{"formula": "monoclinic Pb₂SSe", "sg": "P2/m", "case": "biaxial ε∥ = -1%, (010) plane", "xc": "PET-MAD-S 1.6 (machine-learned potential)", "volume per atom [Å^3/atom]": 27.8}
{"formula": "cubic Ge₅C₃", "sg": "P4̄3m", "xc": "BLYP", "enthalpy of formation [eV/atom]": 0.64}
{"formula": "monoclinic tantalum niobium oxide TaNbO₅", "sg": "P2/m", "xc": "DFT-PBEsol", "remark": "doubtful", "conduction-band effective mass [m₀]": 0.65}
{"formula": "hexagonal intermetallic NaHg₂", "sg": "P6/mmm", "xc": "DFT-PBEsol", "ρλ product along [001] [10⁻¹⁶ Ω m²]": 9.798}
{"formula": "Rb2PbCdCl6", "sg": "P4/mmm", "case": "on the lattice of Cs2PbCdCl6", "xc": "HSE06@PBE", "calculated energy gap [eV]": 1.85}
{"formula": "AlBN2", "sg": "P3m1", "case": "-2.4% biaxial strain in the (0001) plane", "xc": "DFT-HSE06", "calculated energy gap [eV]": 5.16}
{"formula": "tetragonal BaGeF₄", "sg": "P4/nmm", "xc": "rev-vdW-DF2", "volume per atom [Å^3/atom]": 16.0}
{"formula": "cubic intermetallic Cu₂AgZn", "sg": "Fm3̄m", "xc": "DFT-r2SCAN", "calculated energy gap [eV]": 0.00}
{"formula": "Mg3Ag13", "sg": "P4mm", "case": "-3% biaxial strain in the (001) plane", "xc": "DFT-PBEsol", "volume per atom [Å^3/atom]": 16.5}
{"formula": "Hf3TiSe8", "case": "sheet", "xc": "DFT-HSE06", "E_vac − E_CBM [eV]": 5.02}
{"formula": "monoclinic intermetallic Fe₂CoNi", "sg": "P2/m", "xc": "SCAN", "DOS within ~0.2 eV of EF [states/eV per atom]": 0.679, "average Fermi velocity [10⁵ m/s]": 3.888, "DOS spin polarization near EF [%]": -60.61, "highest spin moment of any atom [μB]": 2.769}
{"formula": "MoZrN2", "sg": "Pnnm", "xc": "WC", "DOS within ~0.2 eV of EF [states/eV per atom]": 0.461}
{"formula": "orthorhombic intermetallic MoNiCuAl", "sg": "Pmmm", "case": "(001) plane strained biaxially by +1%, remaining dimensions unchanged", "xc": "DFT-PBEsol", "DOS within ~0.2 eV of EF [states/eV per atom]": 1.061, "average Fermi velocity [10⁵ m/s]": 2.496, "E_strain [meV atom⁻¹]": 3.275, "average in-plane stress (σxx + σyy)/2 (tensile > 0) [GPa]": 4.029}
{"formula": "orthorhombic Cr₃BSb", "sg": "Cmcm", "xc": "DFT-PBE", "net spin moment [μB per atom]": 0.00}
{"formula": "tetragonal CsGeIBr₂", "sg": "P4/mmm", "xc": "r²SCAN+D3(BJ)", "reciprocal of the direction-averaged inverse hole effective mass [m₀]": 0.059}
{"formula": "rhombohedral ZrSi₄C₃Ge₂", "sg": "R3m", "case": "under 3 GPa", "xc": "DFT-PBEsol", "calculated energy gap [eV]": 0.00}
{"formula": "YScPb", "sg": "I4/mmm", "case": "on the lattice of YScGe", "xc": "DFT-PBE", "lowest zone-centre optic mode frequency (negative when imaginary) [1/cm]": 64.15}
{"formula": "tetragonal dinickel boride", "sg": "I4/mcm", "case": "biaxial ε∥ = +1%, (110) plane", "xc": "PET-OMat-S (machine-learned potential)", "volume per atom [Å^3/atom]": 8.8, "lab value": "unstrained Ni2B (I4/mcm): volume 8.82 Å³/atom (diffraction)"}
{"formula": "triclinic Re₂Se₄Cl₅", "sg": "P1", "xc": "HSE06@PBE", "net spin moment [μB per atom]": 0.09}
{"formula": "tetragonal indium aluminum phosphide In₂AlP₃", "sg": "I4̄m2", "xc": "PBEsol+D3", "conduction-band effective mass [m₀]": 0.09}
{"formula": "hexagonal zinc telluride", "sg": "P6₃mc", "case": "uniaxial strain ∥ [0001]: -3%", "xc": "DFT-PBE", "volume per atom [Å^3/atom]": 28.9, "lab value": "unstrained ZnTe (P63mc): volume 27.59 Å³/atom (diffraction)"}
{"formula": "yttrium monohydride", "case": "two-dimensional crystal", "xc": "DFT-PBEsol", "DOS within ~0.2 eV of EF [states/eV per atom]": 0.858}
{"formula": "tetragonal intermetallic ZrTa", "sg": "P4/mmm", "xc": "DFT-PBE", "calculated energy gap [eV]": 0.00}
{"formula": "calcite-type cobaltous carbonate", "case": "uniaxial strain ∥ [0001]: +1.5%", "xc": "CHGNet 0.3.0 (machine-learned potential)", "volume per atom [Å^3/atom]": 9.8, "lab value": "unstrained CoCO3 (R-3c): volume 9.39 Å³/atom (diffraction)"}
{"formula": "rhombohedral gadolinium indium nitride GdInN₂", "sg": "R3̄m", "case": "biaxial ε∥ = +3%, (0001) plane", "xc": "PET-OMat-S (machine-learned potential)", "E_strain [meV atom⁻¹]": 23.80, "average in-plane stress (σxx + σyy)/2 (tensile > 0) [GPa]": 8.624}
{"formula": "trigonal indium scandium nitride InScN₂", "sg": "P3m1", "case": "uniaxially strained by +2% along [11̄00], zero transverse strain", "xc": "DFT-PBEsol", "E_strain [meV atom⁻¹]": 3.856, "uniaxial stress σ (positive in tension) [GPa]": 4.386}
{"formula": "orthorhombic zirconium tungsten silicide ZrW₃Si₄", "sg": "Pmm2", "case": "uniaxial strain ∥ [010]: -0.5%", "xc": "PET-OMAD-S (machine-learned potential)", "volume per atom [Å^3/atom]": 15.5}
{"formula": "BaMnO3", "sg": "P63mc", "case": "+1.5% biaxial strain in the (0001) plane", "xc": "PBEsol+U", "highest spin moment of any atom [μB]": 2.719, "lab value": "unstrained BaMnO3 (hexagonal, P63/mmc): ordered moment 3 μB (for Mn, 1.8 K)"}
{"formula": "orthorhombic Al₄B₄N₇P", "sg": "Pmm2", "xc": "rev-vdW-DF2", "reciprocal of the direction-averaged inverse hole effective mass [m₀]": 1.056}
{"formula": "TiPtSe4", "sg": "P2/m", "xc": "PBE+D3(BJ)", "DOS within ~0.2 eV of EF [states/eV per atom]": 0.269}
{"formula": "titanium(III) nitride", "case": "uniaxial strain ∥ [001]: +1.5%", "xc": "PET-OMat-S (machine-learned potential)", "volume per atom [Å^3/atom]": 9.7, "lab value": "unstrained TiN (Fm-3m): volume 9.49 Å³/atom (diffraction)"}
{"formula": "rhombohedral SnSSe", "sg": "R3m", "case": "uniaxial strain ∥ [11̄00]: +1.6%", "xc": "DFT (LDA)", "calculated energy gap [eV]": 0.29, "lab value": "SnSSe (alloy, P-3m1): band gap 1.59 eV (nanostructure, diffuse reflectance)"}